Simulation summary

rutile manganese(II) fluoride / PBE0 (remark: the highest of several in any direction) / zone-center LO phonon frequency: 486 cm-1
EuF2 (Fm-3m) / HSE06 hybrid DFT / unit cell dimension a: 5.859 Å [experiment: a = 5.796 Å (fluorite type)]
monoclinic samarium oxide, structure relaxed at the r²SCAN level / r2SCANh (remark: 4f levels left out) / theoretical E_gap: 5.09 eV [experiment: Sm2O3 (B-form, C2/m): optical gap = 5.04 eV (film, 298 K, UV absorption edge)]
cesium silver bismuth chloride double perovskite (Fm-3m) / vdW-DF2 / volume per atom: 34.2 Å^3/atom [experiment: volume = 31.43 Å³/atom (293 K, diffraction)]